DFT results

BaAu$_2$SiTe$_3$Se (P1), uniaxially strained by -0.8% along [100] by HSE06 (remark: without LO-TO splitting) -> highest optical phonon frequency at Γ 399 cm⁻¹
RbMgSbCl$_6$ (P312) by PBEsol (remark: without LO-TO splitting) -> highest optical phonon frequency at Γ 294 cm⁻¹
PtS$_2$Cl$_6$ (P-1), at 6 GPa by rVV10 (remark: without LO-TO splitting) -> highest optical phonon frequency at Γ 459 cm⁻¹
ordered Hf$_{0.5}$Zr$_{0.5}$SSe (Cm), uniaxially strained by +3% along [010] by rVV10 (remark: without LO-TO splitting) -> highest optical phonon frequency at Γ 285 cm⁻¹
PtAg2Cu (Cmmm) by PBEsol (remark: without LO-TO splitting) -> highest optical phonon frequency at Γ 232 cm⁻¹
Au$_5$Pt (P4/mmm) by r2SCAN (remark: without LO-TO splitting) -> highest optical phonon frequency at Γ 157 cm⁻¹
Cu$_2$NiAl$_3$ (P4/mmm) by HSE06 (remark: without LO-TO splitting) -> highest optical phonon frequency at Γ 366 cm⁻¹
Nb2As (I4/mmm) by HSE06 (remark: without LO-TO splitting) -> highest optical phonon frequency at Γ 310 cm⁻¹
Sc5Y3N8 (R-3m) by PET-MAD-S 1.6 (machine-learned potential) (remark: without LO-TO splitting) -> highest optical phonon frequency at Γ 625 cm⁻¹
TaS$_2$ (R-3m), shear strain of +6.75% between the [11-20] and [1-100] directions by r2SCAN+D3(BJ) (remark: without LO-TO splitting) -> highest optical phonon frequency at Γ 381 cm⁻¹; vs experiment: unstrained TaS2 (2H, P63/mmc): highest zone-centre phonon 400 cm⁻¹ (Raman spectroscopy)
Li$_3$TeH (Pm-3m) by PBEsol (remark: without LO-TO splitting) -> highest optical phonon frequency at Γ 741 cm⁻¹
Mn$_5$Al$_2$ (R-3m) by r2SCAN (remark: doubtful; without LO-TO splitting) -> highest optical phonon frequency at Γ 348 cm⁻¹
ordered Mg$_{0.125}$Cd$_{0.875}$S$_{0.125}$Se$_{0.875}$ (P3m1), (0001) biaxial strain, ε$_∥$ = -1.5%, ε$_⊥$ = 0 by HSE06 (remark: without LO-TO splitting) -> highest optical phonon frequency at Γ 316 cm⁻¹
monoclinic ZrO$_2$ (P2$_1$/c), uniaxially strained by -2.4% along [010] by r2SCAN (remark: without LO-TO splitting) -> highest optical phonon frequency at Γ 761 cm⁻¹; vs experiment: unstrained ZrO2 (monoclinic, P21/c): highest zone-centre phonon 753 cm⁻¹ (powder, Raman spectroscopy)
ordered AlP$_{0.25}$As$_{0.5}$Sb$_{0.25}$ (Pmm2) by LDA (remark: without LO-TO splitting) -> highest optical phonon frequency at Γ 420 cm⁻¹
SrRu$_2$S$_4$O$_2$ (C2), (001) biaxial strain, ε$_∥$ = +2%, ε$_⊥$ = 0 by MACE-MPA-0 (machine-learned potential) (remark: doubtful: it relaxed to a cell whose proportions differ from the given one's by over 8%; without LO-TO splitting) -> highest optical phonon frequency at Γ 426 cm⁻¹
CaRu2P2 (I4/mmm) by PBEsol (remark: without LO-TO splitting) -> highest optical phonon frequency at Γ 395 cm⁻¹
BaHfBi$_2$ (R-3m) by PBEsol (remark: without LO-TO splitting) -> highest optical phonon frequency at Γ 124 cm⁻¹
MgAu$_2$ZnGa (P3m1) by HSE06 (remark: without LO-TO splitting) -> highest optical phonon frequency at Γ 273 cm⁻¹
Y$_2$AuGe (Amm2) by HSE06 (remark: without LO-TO splitting) -> highest optical phonon frequency at Γ 181 cm⁻¹
BeCd$_2$Hg$_2$Se$_5$ (I-4m2) by PET-OMat-S (machine-learned potential) (remark: without LO-TO splitting) -> highest optical phonon frequency at Γ 439 cm⁻¹
TiRh$_2$Al$_3$ (P4/mmm) by HISS (remark: without LO-TO splitting) -> highest optical phonon frequency at Γ 401 cm⁻¹
GaAlNP (P3m1), at 1.5 GPa by r2SCAN (remark: without LO-TO splitting) -> highest optical phonon frequency at Γ 686 cm⁻¹
ScSbSe (P4/nmm), uniaxially strained by +4.5% along [001] by HSE06 (remark: without LO-TO splitting) -> highest optical phonon frequency at Γ 259 cm⁻¹
RbAgH$_2$Br$_4$ (I222) by PBEsol (remark: without LO-TO splitting) -> highest optical phonon frequency at Γ 962 cm⁻¹
Y$_3$GaO$_6$ (Cmc2$_1$) by HSE06 (remark: without LO-TO splitting) -> highest optical phonon frequency at Γ 685 cm⁻¹
ordered Al$_{0.5}$In$_{0.25}$Ga$_{0.25}$ (P4/mmm) by PBEsol (remark: without LO-TO splitting) -> highest optical phonon frequency at Γ 223 cm⁻¹
Zr$_2$Ge (I4/mcm) by HSE06 (remark: without LO-TO splitting) -> highest optical phonon frequency at Γ 261 cm⁻¹
CaSn$_2$Te$_3$ (P-3m1) by PBEsol (remark: without LO-TO splitting) -> highest optical phonon frequency at Γ 185 cm⁻¹
SrHg$_2$In$_2$ (I4/mmm), at the lattice parameters of SrHg$_2$Al$_2$ by r2SCAN (remark: without LO-TO splitting) -> highest optical phonon frequency at Γ 174 cm⁻¹
Y$_3$InS$_6$ (R3) by PBEsol (remark: without LO-TO splitting) -> highest optical phonon frequency at Γ 322 cm⁻¹
LiSrZnF6 (P312), +0.75% biaxial strain in the (0001) plane by WC (remark: without LO-TO splitting) -> highest optical phonon frequency at Γ 440 cm⁻¹